Calculations on a sheet of BiSbSe2Te (space group C2/m, #12) (number of layers: 2) with SevenNet-0+D3(BJ) (machine-learned potential) yield a cleavage energy of 0.46 J/m². With LDA, we obtain for a sheet of In2SeS (space group P-3m1, #164) (layer number N = 1) a calculated smallest direct gap of 1.693 eV. Calculations on the (110) surface plane of NaCl-type magnesium telluride (8.4 Å thick film) with PBEsol+D3(BJ) (remark: doubtful: it includes the strain energy of another functional's geometry) yield a surface energy of 0.82 J/m². Calculations on Ga5BAs6 (space group P31m, #157) with PBEsol yield an energy of mixing from BAs and GaAs in the P63mc structure of 47.43 meV/atom. With HSE06@PBE, we obtain for the (100) surface plane of InAlP2 (space group P-4m2, #115) (18.0 Å thick film) an ionization energy of 5.73 eV. With revPBE+D3(BJ), we obtain for Li2AuAlAs2 (space group R3m) a density of states within about 0.2 eV of the Fermi level of 0.104 states/eV per atom. Calculations on the (11-20) surface plane of PbGeCSi (space group P3m1, #156) (7.6 Å thick film) with PBEsol yield a surface energy of 0.80 J/m². Calculations on the (11-20) surface of alpha-Mg3Bi2 (space group P-3m1) (7.0 Å film) with PBE yield a surface energy of 0.52 J/m². With HSE06@PBE, we obtain for rocksalt cesium iodide a calculated smallest direct gap of 4.759 eV. In experiments on CsI (B2 (CsCl-type), Pm-3m), the band gap is 6.3 eV. With HSE06, we obtain for a sheet of Zr2SnPtS8 (space group C2/m, #12) (number of layers: 2) a calculated band gap of 1.90 eV. With RPBE, we obtain for the (100) surface plane of Ga3AsSb2 (space group Imm2, #44) (8.4 Å thick film) an electron affinity of 3.78 eV. With PBE, we obtain for the (100) surface plane of GeSiO4 (space group P-421m, #113) (6.5 Å thick film) an ionization energy of 8.46 eV. With PBE, we obtain for the (010) surface plane of W3GeSi5 (space group Fmm2, #42) (13.8 Å thick film) a work function of 4.36 eV. Calculations on the (100) surface plane of Ga5P2As3 (space group Imm2, #44) (3.9 Å thick film) with HSE06@PBE yield a calculated smallest direct gap of 2.400 eV. Experiment gives bulk GaAs0.6P0.4 (alloy, F-43m) a band gap of 1.91 eV (300 K). With r²SCAN, we obtain for the (10-10) surface plane of HfZrN2 (space group R-3m, #166) (4.6 Å thick film) a density of states within about 0.2 eV of the Fermi level of 0.291 states/eV per atom. With MACE-MPA-0 (machine-learned potential), we obtain for MnSe (manganese selenide) (space group Fm-3m, #225) (remark: not the ground state) a volume of 20.1 Å³ per atom. As measured, it has a volume of 20.66 Å³/atom (diffraction).